Calculated properties

r2SCAN gives PdGa (space group Pnma, orthorhombic) (remark: doubtful: it relaxed to a cell whose proportions differ from the given one's by over 8%; without LO-TO splitting) a highest phonon wavenumber at q = 0 (without LO–TO splitting) of 213 cm⁻¹.

r²SCAN+rVV10 predicts that Sn₂Ge₃S₂Se₃ (space group R3m, rhombohedral) (-2.25% strain applied along the [0001] axis) has a ΔE vs. the undeformed cell of 0.913 meV/atom and a longitudinal stress in uniaxial tension (+) or compression (−) of -0.571 GPa.

HSE06 gives IrRhHgGa (space group F-43m) an incompressibility of 205 GPa.

BEEF-vdW predicts that Sn3TeSe8 (space group R-3m) has an atomic volume of 30 Å3/atom.

SG4 gives Hf2TiCoV4Ge4 (space group Amm2) (at 15 GPa) an atomic volume of 14 Å3/atom.

MS2 predicts that CuIn₂ (space group Fm3̄m, cubic) has a theoretical energy band gap of 0.0 eV.

MACE-MPA-0+D3(BJ) (machine-learned potential) gives FeO2 (space group P42nm) (-0.8% uniaxial strain along [100]) an atomic volume of 10 Å3/atom. In experiments on unstrained FeO2 (P1), the volume is 14.21 Å³/atom (diffraction).

PBEsol predicts that Pt3Cu2 (space group R-3m) (at 12 GPa) has a lowest zone-center optical phonon frequency (negative if imaginary) of 51.77 cm⁻¹.

BEEF-vdW predicts that ScZr₂N₃ (space group Immm, orthorhombic) (remark: doubtful: it includes the strain energy of another functional's geometry) has a ΔEf of -1.8 eV per atom.

PBEsol gives MoGe₂C₃ (space group P3m1, trigonal) (lattice fixed to that of MoSi₂C₃) a lowest zone-center optical phonon frequency (negative if imaginary) of 77.46 cm⁻¹.

Stillinger-Weber (force field) predicts that ordered ZnS₀.₆Se₀.₄ (space group R3m, rhombohedral) has an atomic volume of 21 Å3/atom.

optPBE-vdW predicts that MnAl (space group Pm3̄m, cubic) has an atomic volume of 13 Å3/atom.

PET-OMat-S (machine-learned potential) predicts that CdSnO₃ (space group R3̄c, rhombohedral) has an incompressibility of 152 GPa. In experiments on CdSnO3 (phase not stated), the bulk modulus is 185 GPa.

LDA predicts that NaTlAg₂Te₂ (space group P3̄m1, trigonal) (lattice fixed to that of NaTlAu₂Te₂) (remark: doubtful: the gap is so narrow that the bands may be crossed or inverted) has a theoretical energy band gap of 0.1 eV.

PET-MAD-S 1.6 (machine-learned potential) predicts that Cd₅MgSSe₅ (space group R3, rhombohedral) has an atomic volume of 28 Å3/atom.

PBEsol predicts that MoNiGe (space group Pnma) has an atomic volume of 13 Å3/atom.

r2SCAN predicts that K4SeSO6 (space group P3m1) (-3% biaxial strain in the (0001) plane) (remark: without LO-TO splitting) has a highest phonon wavenumber at q = 0 (without LO–TO splitting) of 975 cm⁻¹.

PBEsol gives ordered Cd₀.₇₅Mg₀.₂₅S (space group Amm2, orthorhombic) (remark: without LO-TO splitting) a highest phonon wavenumber at q = 0 (without LO–TO splitting) of 328 cm⁻¹.

SevenNet-l3i5 (machine-learned potential) gives Sn₇C (space group Pmm2, orthorhombic) (+0.75% strain applied along the [001] axis) a lowest zone-center optical phonon frequency (negative if imaginary) of 29.09 cm⁻¹.

TASK gives NaClF₂ (space group R3̄m, rhombohedral) a theoretical energy band gap of 3.5 eV.

r2SCAN gives Sr₂BeAs₂ (space group Cmc2₁, orthorhombic) a crystal density of 4.159 g cm⁻³, an average nearest-neighbor distance of 2.603 Å, an a-axis length of 4.111 Å, a unit-cell parameter b of 17.41 Å, a unit cell dimension c of 7.457 Å and an average distance from the As site to its first coordination shell of 2.305 Å.

SevenNet-0 (machine-learned potential) predicts that Bi₄Se₃O₄ (space group Amm2, orthorhombic) (biaxial ε∥ = -3.6%, (010) plane) has a ΔE vs. the undeformed cell of 16.82 meV/atom and a mean in-plane stress σ∥ (positive = tensile) of -3.839 GPa.

PET-OMat-S (machine-learned potential) predicts that CoAuSn₄ (space group P4/mmm, tetragonal) has an incompressibility of 68 GPa.

HSE06 gives Rb3AsSe4 (space group I-43m) an atomic volume of 36 Å3/atom.

PBEsol predicts that Au₂CdSiS₄ (space group Pmn2₁, orthorhombic) (remark: without LO-TO splitting) has a highest phonon wavenumber at q = 0 (without LO–TO splitting) of 505 cm⁻¹.

GW (G₀W₀@HSE06) predicts that Pb₃Sc₄O₉ (space group R3̄, rhombohedral) has a theoretical energy band gap of 3.4 eV.

r2SCAN gives rock-salt GaTe (space group Fm3̄m, cubic) (-1% strain applied along the [111] axis) (remark: without LO-TO splitting) a highest phonon wavenumber at q = 0 (without LO–TO splitting) of 76 cm⁻¹. In experiments on unstrained GaTe (monoclinic layered, C2/m), the highest zone-centre phonon is 283 cm⁻¹ (single crystal, 300 K, micro-Raman).

PBEsol predicts that SrCu₂Te₂ (space group I4/mmm, tetragonal) (-1.2% strain applied along the [100] axis) has an atomic volume of 23 Å3/atom.

PBEsol predicts that chalcopyrite CuInS₂ (remark: without LO-TO splitting) has a highest phonon wavenumber at q = 0 (without LO–TO splitting) of 320 cm⁻¹. In experiments on it, the highest zone-centre phonon is 328 cm⁻¹ (infrared spectroscopy).

r2SCAN gives ZrTi₅C₆ (space group P3̄m1, trigonal) a D(E) averaged from about 0.4 eV below to about 0.4 eV above EF of 0.141 states/eV per atom.

r²SCAN+SOC predicts that Fr₂TlInCl₆ (space group Fm3̄m, cubic) has a ΔEf of -1.7 eV per atom.

GFN1-xTB (tight binding) predicts that WC-type ZrS (space group P-6m2) (-1% biaxial strain in the (10-10) plane) has a D(E) averaged from about 0.2 eV below to about 0.2 eV above EF of 1.377 states/eV per atom, a Fermi velocity averaged over the Fermi surface of 0.631 10⁵ m/s, a ΔE vs. the undeformed cell of 1.498 meV/atom and a mean in-plane stress σ∥ (positive = tensile) of -1.319 GPa.